According to r²SCAN, MgPd8Te2 (P-1) has a total DOS at the Fermi energy calculated with SOC of 0.39 per eV per atom.
At the HSE06 level, Fr2AgFeF6 (Fm-3m) shows a calculated lowest direct bandgap of 4.04 eV and a calculated E_gap with SO coupling of 3.97 eV.
At the r²SCAN level, WPt6Cu (P4/mmm) shows a reflectivity (450 nm) of 66 %, a reflectivity (550 nm) of 70 %, a reflectivity (633 nm) of 71 % and a reflectivity (650 nm) of 71 %.
At the r2SCAN+rVV10 level, Au2I6Br (P-1) shows a formation energy of -0.01 eV atom⁻¹.
According to r²SCAN, CaYRh4Sn2 (P-6m2) has an atomic volume of 19.7 Å³/atom.
According to r2SCAN+rVV10, K6BrCl5 (C2/m) has a d_NN(K–Cl) of 3.07 Å and a d_NN(K–Br) of 3.21 Å.
According to r²SCAN, NaSr2GaP3 (C2/m) has an electron effective mass of 0.55 m₀.
At the r²SCAN level, β″-MgAl3 shows a Drude plasma energy ħΩ_p of 9.84 eV, an rms electron group velocity at E_F of 13.7 ×10⁵ m/s and an interconnect figure of merit ρλ of 7.22 ×10⁻¹⁶ Ω m².
According to r2SCAN+rVV10, Cs3RbNp2Se6 (C2/m) has a calculated E_gap of 0.90 eV.
At the r²SCAN level, Ca3Ni2Ga9 (Immm) shows an ε_2^inter(0.5 eV) of 41, an ε_2^inter(0.75 eV) of 47, an ε_2^inter(1 eV) of 52, an ε_2^inter(1.25 eV) of 40, an ε_2^inter(1.5 eV) of 30 and an ε_2^inter(2 eV) of 21.
At the r²SCAN level, La2Rh3PdSn4 (P-4m2) shows a d_NN(Rh–Sn) of 2.58 Å, a d_NN(Pd–Sn) of 2.65 Å and a d_NN(La–Rh) of 3.47 Å.
At the r²SCAN level, Hf2Pt (I4/mmm) shows a bulk modulus K of 161 GPa.
At the r2SCAN+U level, Ca(VO)2(PO4)2·4H2O (P1) shows an atomic volume of 9.4 Å³/atom. In experiments on it, the volume is 9.40 Å³/atom (diffraction).
According to r²SCAN, Ni2PtZn (I-4m2) has a DOS at the Fermi level of 0.67 per eV per atom.
At the HSE06 level, VMo2Se2S4 (P3m1) shows a calculated E_gap of 0.88 eV.
At the r²SCAN level, Ag2Mo2O7 (C2/m) shows a mean atoms-in-molecules (AIM) charge on Ag of 0.81 e, a mean atoms-in-molecules (AIM) charge on Mo of 2.70 e and a mean atoms-in-molecules (AIM) charge on O of -1.00 e.